- Ca1 Cu1 P1 (P6_3/mmc): HSE06 computed band-gap energy 0.41 eV; vs observed: Ca1 Cu1 P1 (hexagonal, planar Cu-P sheets, P63/mmc): optical gap = 2.5 eV (film, optical transmission and reflection)
- lead(II) selenide (I4/mmm): r2SCAN+rVV10 shifted to the HSE06 gap computed absorption onset energy minus bandgap 0.68 eV, lowest photon energy with direct absorption coefficient α_dir ≥ 10 μm⁻¹ 2.07 eV, direct absorption coefficient at 589 nm 11 per μm, ideal solar cell efficiency η (thickness L = 0.5 μm, direct absorption) 14.6 %
- F6 Ge1 Zr1 (Fm-3m): r2SCAN average volume per atom 19.2 Å³/atom
- Ba1 Ca3 Rh1 (Pm-3m): r2SCAN formation energy -0.23 eV per atom
- As4 Hf1 Mg1 Sc2 (P2/m): r2SCAN average QTAIM atomic volume of Sc 11.1 Å^3, average QTAIM atomic volume of Mg 6.0 Å^3, average QTAIM atomic volume of Hf 14.1 Å^3, average QTAIM atomic volume of As 30.3 Å^3
- Mg1 Pd5 Si2 (Immm): r2SCAN L* 80, CIELAB a* (+ red, − green) -1, CIE b* 0.00, colour coordinate C* (CIELAB) 1
- Mg4RhAu3 (P4/mmm): r2SCAN plasma energy 6.53 eV, rms Fermi velocity ⟨v_F²⟩^(1/2) 9.91 ×10⁵ m/s, figure of merit ρ_0λ 12.1 ×10⁻¹⁶ Ω m², plasma frequency along the direction where it is lowest 6.26 eV, largest principal value of ω_p 6.66 eV, resistivity × MFP along the best axis 11.6 ×10⁻¹⁶ Ω m²
- SnP (P4/mmm): r2SCAN L* 84, CIELAB a* (+ red, − green) 1, CIE b* -5, colour coordinate C* (CIELAB) 5